Computed values

crystal	symmetry	case	theory	remark	result	measured
Re2AgIn	P4/mmm, No. 123	-	r²SCAN+rVV10	-	DOS within ~0.2 eV of EF 1.012 states/eV per atom; avg. Fermi velocity vF 4.223 10⁵ m/s	-
Zn2CrFe3O8	R-3m, No. 166	-	PBE+U	-	cell parameter a 6.028 Å; c-axis lattice parameter 14.75 Å	-
Ga4O	P-43m	-	LDA	-	mean atomic volume 16.4 A^3/atom	-
cubic double perovskite strontium zinc tungstate	-	at 8 GPa	PET-OMat-S (machine-learned potential)	without LO-TO splitting	highest-frequency Γ mode without LO–TO splitting 880 1/cm	Sr2ZnWO6 (P21/c) at ambient pressure: highest zone-centre phonon = 855 cm⁻¹ (powder, Raman)